Within PBE, V2C (vanadium carbide) in P-3m1 is found to have a density of electronic states g(E) within roughly 0.2 eV on either side of the Fermi level of 0.523 states/eV per atom, a Fermi-surface average of v_F of 1.957 10⁵ m/s, an orientation-averaged ρλ product of 25.34 10⁻¹⁶ Ω m² and a basal-plane resistivity scaling figure of merit (ρ_0λ) of 25.94 10⁻¹⁶ Ω m². Within PBEsol, anatase TiO2 (biaxially strained by +1% in the (001) plane) is found to have a lowest q = 0 optical phonon frequency ν_opt (minus sign if imaginary) of 122.4 1/cm. HfNb3N4 (hafnium niobium nitride) in P-6m2 was studied in MACE-MPA-0 (machine-learned potential), where its second-order elastic constant C44 equals 179.9 GPa. Within rSCAN, LaAgO3 in Pm-3m (at 10 GPa) is found to have an atomic volume of 12.6 Å3/atom. In the lab, ScN (Fm-3m) shows a Debye temperature of 721 K. rock-salt ScN in Fm-3m was studied in PET-OMAD-S (machine-learned potential), where its v_L (polycrystal) equals 9.687 km s⁻¹, its polycrystalline shear wave velocity equals 6.107 km s⁻¹ and its Debye temperature derived from elastic moduli equals 896.1 K. Ag3P (silver phosphide) in P6_3/mmc was studied in SevenNet-l3i5 (machine-learned potential) (remark: without LO-TO splitting), where its highest Γ-point phonon frequency equals 254 1/cm. Within PBEsol, Ti3GeO8 in Cmmm (on the lattice of Sn3GeO8) (remark: without LO-TO splitting) is found to have a highest Γ-point phonon frequency of 663 1/cm. Experiment gives unstrained Zn3In2S6 (P3m1) a band gap of 2.74 eV (powder, diffuse reflectance). Within PBE+D3(BJ), Zn3In2S6 in P3m1 (+2.4% biaxial strain in the (0001) plane) is found to have a computed E_gap of 0.31 eV. BaSrTi2O6 (barium strontium titanium oxide) in Fm-3m (biaxially strained by +1.5% in the (001) plane) was studied in rigid-ion Morse (force field), where its strain energy E_s equals 3.833 meV atom⁻¹ and its ⟨σ_∥⟩ (tension positive) equals 3.214 GPa. rhombohedral NiLiO2 was studied in WC, where its net magnetic moment μ equals 0.25 μB per atom. In3AuSn in Cm was studied in PBEsol, where its enthalpy of formation equals -0.06 eV/atom. In the lab, H2O (R-3) shows a volume of 8.32 Å³/atom (diffraction). H2O in P4_2nm was studied in rev-vdW-DF2, where its atomic volume equals 6.1 Å3/atom. ScBN2 in Pmm2 was studied in rev-vdW-DF2, where its computed minimum direct energy gap equals 0.752 eV. Measurements on unstrained IrTe2 (P-3m1) find a = 3.928, c = 5.405 Å (powder) and a density of 10.3 g/cm³ (X-ray density). Within r²SCAN+D3(BJ), IrTe2 in P-3m1 (-1.5% biaxial strain in the (11-20) plane) is found to have an a-axis length of 3.906 Å, a c lattice constant of 5.328 Å, a calculated density of 10.41 g/cm3, an average nearest-neighbor distance of 2.646 Å, a distance from tellurium to the closest atom in its first coordination shell of 2.646 Å and a first-shell Te bond distance (max.) of 2.650 Å. Ba2PbSn3O9 (barium lead tin oxide) in P4/mmm (strained +2.4% in shear between [100] and [001]) was studied in PBE, where its average nearest-neighbor distance equals 2.242 Å, its distance from barium to the closest atom in its first coordination shell equals 2.922 Å and its first-shell Ba bond distance (max.) equals 2.988 Å. Within rigid-ion Morse (force field), SiGe3O8 in Immm (at 4.5 GPa) is found to have an atomic volume of 9.0 Å3/atom. Within rev-vdW-DF2, GeBi2Sb2Te7 in P-3m1 (biaxially strained by +3% in the (0001) plane) is found to have a strain energy E_s of 11.37 meV atom⁻¹ and a ⟨σ_∥⟩ (tension positive) of 1.826 GPa. In the lab, AlNdO3 (R-3c) shows a volume of 10.69 Å³/atom (diffraction). rhombohedral AlNdO3 was studied in PBE, where its atomic volume equals 10.8 Å3/atom. Measurements on unstrained NiCl2 (R-3m) find an ordered moment of 2.11 μB (for Ni). CdCl2-type NiCl2 (biaxially strained by +2% in the (0001) plane) was studied in rev-vdW-DF2, where its maximum local spin moment equals 1.429 μB, its strain energy E_s equals 4.957 meV atom⁻¹ and its ⟨σ_∥⟩ (tension positive) equals 2.265 GPa. intermetallic Ni2CuAl2 in I4/mmm was studied in PBEsol, where its enthalpy of formation equals -0.40 eV/atom. GaAlSb2 in R3m (-2.25% uniaxial strain along [0001]) was studied in PBEsol, where its strain energy E_s equals 4.312 meV atom⁻¹ and its stress along the uniaxial loading direction (positive for tension) equals -2.070 GPa. ordered Mg0.5Hg0.5S in R3m was studied in LDA, where its atomic volume equals 23.3 Å3/atom. Within r2SCAN, Y3AlO6 (yttrium aluminum oxide) in R-3 (remark: doubtful) is found to have an orientationally averaged effective hole mass (harmonic average) of 2.117 m_0. W3GeSi5 in Cm was studied in SevenNet-l3i5 (machine-learned potential), where its G_VRH equals 95.83 GPa, its isotropic Young's modulus in the Voigt–Reuss–Hill (VRH) scheme equals 250.9 GPa, its Poisson's ratio from the Hill-averaged bulk and shear moduli equals 0.309, its v_L (polycrystal) equals 5.868 km s⁻¹, its polycrystalline shear wave velocity equals 3.085 km s⁻¹ and its Debye temperature derived from elastic moduli equals 426.1 K. As measured, unstrained Pb3O4 (red lead, P42/mbc) has a band gap of 2.25 eV. red lead (Pb3O4) (-2% uniaxial deformation along [100]) was studied in PBEsol, where its computed E_gap equals 1.19 eV. ordered Rb0.5Li0.5Au in P4/mmm (under 2 GPa pressure) was studied in PBE+D3(BJ), where its density of electronic states g(E) within roughly 0.2 eV on either side of the Fermi level equals 0.216 states/eV per atom. Within PBEsol, ZrWN2 (zirconium tungsten nitride) in P-3m1 is found to have an incompressibility of 318 GPa. As measured, unstrained Cu2O (cubic, Pn-3m) has a density of 6 g/cm³ (298 K). Within PBE, Cu2O (copper oxide) in Pn-3m (biaxially strained by +3% in the (001) plane) is found to have a calculated density of 5.906 g/cm3, an average nearest-neighbor distance of 1.872 Å, a distance from copper to the closest atom in its first coordination shell of 1.872 Å, a first-shell Cu bond distance (max.) of 1.872 Å and a strain perpendicular to the (001) plane of -5.175 %. Within PBE+D3(BJ), AlVAs2I2 in Cm (-4.5% uniaxial strain along [010]) is found to have a density of electronic states g(E) within roughly 0.2 eV on either side of the Fermi level of 0.439 states/eV per atom, a spin polarisation near the Fermi level of 8.65 %, a maximum local spin moment of 0.725 μB, a strain energy E_s of 14.01 meV atom⁻¹ and a stress along the uniaxial loading direction (positive for tension) of -3.566 GPa. Ga2In2N3As in Cm was studied in PBE, where its enthalpy of formation equals 0.03 eV/atom. ordered Sn0.5Ge0.5O2 in Cmmm (biaxially strained by +0.5% in the (001) plane) was studied in rigid-ion Morse (force field), where its lowest q = 0 optical phonon frequency ν_opt (minus sign if imaginary) equals 167.5 1/cm. A sheet of ZnHgBr4 (+1.2% biaxial strain in its plane) was studied in PBE+D4, where its computed E_gap equals 2.00 eV.